When tetragonal RhPdAs [P4/nmm] (+1.6% [100] uniaxial strain) is calculated with GGA-PBEsol, the volume per atom is 15.3 Å³/atom.
When ZrTiTe4 [P2/m] (-1% uniaxial strain along [001]) is calculated with LDA, the volume per atom is 26.6 Å³/atom.
When tetragonal HgAt2 [I-42d] is calculated with HISS, the volume per atom is 45.6 Å³/atom.
When tetragonal SrCu2O2 [I4_1/amd] is calculated with SevenNet-l3i5 (machine-learned potential), the volume per atom is 15.0 Å³/atom.
Measurements on unstrained GaTe (C2/m) find a volume of 29.94 Å³/atom (diffraction). We ran PET-OMat-S (machine-learned potential) on rock-salt GaTe [Fm-3m] (+0.5% [110] uniaxial strain) and found that its volume per atom is 26.0 Å³/atom.
When tetragonal V4Ru3Co [P4/mmm] is calculated with GGA-PBEsol, the volume per atom is 12.7 Å³/atom.
We ran PET-MAD-S 1.6 (machine-learned potential) on trigonal Ag2SnP2 [P-3m1] and found that its volume per atom is 19.6 Å³/atom.
Measurements on CdSiO3 (P21/c) find a volume of 12.62 Å³/atom (293 K, diffraction). We ran GGA-PBEsol on CdSiO3 [R-3] and found that its volume per atom is 10.4 Å³/atom.